{"formula": "beta-tin(IV) nitride", "case": "(0001) surface plane, thickness t = 5.2 Å", "measured": "Sn3N4 (Fd-3m): ionisation energy = 5.9 eV (film)", "xc": "DFT-LDA", "ionization potential [eV]": 5.94}
{"formula": "alpha-cristobalite silicon dioxide", "sg": "No. 92", "case": "neutral interstitial copper atom (Cu_{i}), supercell of 24 atoms, under oxygen-rich conditions", "xc": "revPBE", "remark": "doubtful: it includes the strain energy of another functional's geometry", "energy of formation [eV]": 4.02}